How well do first-principles methods describe C2H10N2OS3W (P21/c)?

Volume: calculated: rVV10 11.53 Å³/atom; r2SCAN+rVV10 11.33 Å³/atom; HSE06+D3 11.58 Å³/atom; r2SCAN+D3(BJ) 11.36 Å³/atom | experiment: 11.75 Å³/atom (293 K, diffraction)